Within PBEsol, HfSc2Au (space group P4/mmm, no. 123) is found to have a lowest optical phonon at the zone centre (negative if imaginary) of 78.78 cm⁻¹.

VCr2Rh9 (space group P-3m1, no. 164) was studied in r²SCAN, where its volume equals 13.5 Å³ per atom.

Mg4Zn2S4TeSe (space group Cm, no. 8) was studied in PBEsol, where its formation energy equals -1.09 eV per atom.

Within r²SCAN, Mn2InGa (space group P4/mmm) is found to have a density of 7.458 g/cm³, a mean distance to the nearest neighbour of 2.760 Å, a lattice constant a of 2.908 Å, a lattice constant c of 7.749 Å and a mean distance from the Mn site to its 12 nearest neighbours of 2.855 Å.

Within r2SCAN+rVV10, Y2InS (space group R-3m, no. 166) is found to have a volume of 24.8 Å³ per atom.

Experimentally, MgGeN2 (Pna21) has a band gap of 4.28 eV (film, optical transmittance). Within r2SCANh, MgGeN2 (space group R-3m, no. 166) ((10-10)-plane biaxial strain: -1%) is found to have a theoretical smallest direct gap of 4.349 eV.

Within LDA, GdCuMnGe2 (space group I-4m2, no. 119) ((100)-plane biaxial strain: -3.6%) is found to have a magnetic moment of 1.95 μB per atom.

Within HSE06+D3(BJ), Y3BiSe4F4 (space group P3m1, no. 156) is found to have a volume of 18.5 Å³ per atom.

Zr3W2AlC2 (space group P3m1) was studied in OFR2 (remark: doubtful: it includes the strain energy of another functional's geometry), where its formation energy equals -0.27 eV per atom.

Within HSE06, ordered Mg0.5Zn0.5SiP2 (space group I-4, no. 82) is found to have a volume of 20.0 Å³ per atom.

Within PBEsol, LaRh2B2C (space group I4/mmm) is found to have a density of states within about 0.2 eV of the Fermi level of 0.379 states/eV per atom.

ordered Ba0.75Ca0.25S (space group Cmmm, no. 65) was studied in MS0, where its hole mass (harmonic mean over directions) equals 0.629 m_e.

Within BEEF-vdW, WRu3Si4 (space group R3) is found to have a density of states within about 0.2 eV of the Fermi level of 0.601 states/eV per atom.

Within HSE12s, CuZn2Ga (space group Pmm2) is found to have a theoretical band gap of 0.00 eV.

Within HSE03, CaMgZn2Cd (space group I-4m2, no. 119) is found to have a lowest optical phonon at the zone centre (negative if imaginary) of 90.46 cm⁻¹.

Zn4Cd2Te5Se (space group Cm) was studied in HISS, where its electron effective mass equals 0.14 electron masses.

CdHg3Se2STe (space group Cm) was studied in PBEsol, where its transverse speed of sound in a polycrystal equals 1.368 km/s and its elastic Debye temperature equals 149.3 K.

Th2NAsO (space group P3m1) was studied in r²SCAN, where its lattice constant a equals 4.058 Å, its lattice constant c equals 6.992 Å, its density equals 9.475 g/cm³, its mean distance to the nearest neighbour equals 2.509 Å, its shortest distance from As to its first shell of neighbours equals 3.033 Å and its longest distance from As to its first shell of neighbours equals 3.596 Å.

Sc2CoAg (space group P4/mmm, no. 123) (under 6 GPa pressure) was studied in MS-PBEl, where its magnetic moment equals 0.18 μB per atom.

LaMoNAs (space group P4/nmm, no. 129) was studied in BEEF-vdW, where its theoretical band gap equals 0.00 eV.

Within r²SCAN, InAl3N3P (space group Pm, no. 6) ((001)-plane biaxial strain: -2.25%) is found to have an energy relative to the unstrained cell of 13.60 meV/atom and a mean in-plane stress, positive in tension of -7.066 GPa.

ordered WSe0.5STe0.5 (space group Cm, no. 8) (-1% [001] uniaxial strain) was studied in LDA, where its theoretical smallest direct gap equals 0.754 eV.

V3Mo3N4 (space group P4mm, no. 99) was studied in HSE06, where its formation energy equals -0.71 eV per atom.

In experiments on CdS0.8Te0.2 (alloy, wurtzite, P63mc), the optical gap is 2.0 eV (film, direct allowed transition, optical transmission). Within optB88-vdW, Cd5S4Te (space group P3m1) is found to have a theoretical band gap of 0.00 eV.